Calculated properties

[rev-vdW-DF2] SnO2 [P63mc]: cell volume per atom = 13.2 Å³/atom [lab value: SnO2 (P42/mnm): volume 11.92 Å³/atom (diffraction)]
[GGA-PBEsol] MgSiN2 [R-3m], (10-10) facet, 5.7 Å slab: calculated E_gap = 0.00 eV [lab value: bulk MgSiN2 (wurtzite-type superstructure, orthorhombic, Pna21): band gap 5.6 eV (powder, X-ray absorption and emission spectroscopy)]
[GGA-PBE] ZnSb2O4 [P42/mbc], substitutional copper on the zinc site (Cu_Zn), 1 out of 4: unit cell dimension a = 8.802 Å, lattice constant c = 6.028 Å, average bond length at the dopant site (6 nearest neighbors) = 2.158 Å, per-atom volume change ΔV/V0 = 1.583 %
[TPSS] tetragonal HfO2, substitutional fluorine on the oxygen site (F_O), x_F = 6.25%: calculated widest DOS gap near the Fermi level EF = 4.579 eV, calculated energy gap between occupied and unoccupied states = 0.000 eV [lab value: undoped HfO2 (monoclinic, P21/c): band gap 5.7 eV]
[LDA] Fe2AsI [P4mm]: mean density of states in a window of roughly ±0.4 eV centred on EF = 0.757 states/eV per atom, DOS spin polarization near EF = -11.23 %, largest on-site spin moment = 2.159 Bohr magnetons
[LAK] CsLaS2 [R-3m], substitutional antimony on the sulfur site (Sb_S), 1 out of 14 (remark: doubtful: it includes the strain energy of another functional's geometry): ΔE_sub = 3.99 eV
[GGA-PBEsol] rock-salt ScN, (001) facet, 4.5 Å slab: VBM depth below vacuum = 3.44 eV
[GGA-PBEsol] SiSn [R-3m]: unit cell dimension a = 4.241 Å, lattice constant c = 41.48 Å
[GGA-PBEsol] SnGe2 [P3m1]: mean density of states in a window of roughly ±0.2 eV centred on EF = 0.069 states/eV per atom
[GGA-PBEsol] M'-type YTaO4: formation energy from the elements = -3.54 eV per atom [lab value: formation enthalpy -2067 kJ/mol (M' monoclinic, powder, 298 K, oxide melt solution calorimetry with literature oxide enthalpies)]
[LDA] beta-Si3N4 [P63/m], (0001) surface, 7.3 Å film (remark: doubtful: it includes the strain energy of another functional's geometry): E_surf = 3.08 J/m2 [lab value: Si3N4 (phase not stated): mean surface energy 1.8 J/m² (powder, clean, not oxidised)]
[PBE+D3(BJ)] HfZrSe2Te2 [P3m1], La substituting for Hf, 1 in 4 (remark: doubtful: the average over energy may be far from the value at the Fermi level itself, and can even change the other way): mean density of states in a window of roughly ±0.4 eV centred on EF = 0.256 states/eV per atom